Calculated properties

r2SCAN meta-GGA run on FeCo5 in Cmmm finished: net spin moment = 1.98 μB per atom
TM run on TaFeGe in Pnma, (0 1 0) surface, 3.8 Å slab finished: net spin moment = 0.41 μB per atom
HISS run on Zr6Mn7 in R-3m, (10-11) surface, 8.4 Å slab (remark: doubtful: the cells may be in different spin or electronic states, so their differences needn't come from the stated change) finished: net spin moment = 1.45 μB per atom
DFT (PBEsol) run on CrTi2ZrN4 in R3m finished: net spin moment = 0.25 μB per atom
r2SCAN meta-GGA run on Co6Cu in C2/m finished: net spin moment = 1.57 μB per atom
DFT-LDA run on L21 MnCu2Al finished: net spin moment = 0.88 μB per atom [experiment: saturation moment per atom = 0.95 μB (moment per Mn)]
DFT (PBEsol) run on Fe2CoNi2 in R-3m, (10-11) surface, 4.3 Å slab finished: net spin moment = 1.67 μB per atom
r2SCAN meta-GGA run on NiFe in I4_1/amd, (1 1 0) surface, 9.9 Å slab finished: net spin moment = 1.88 μB per atom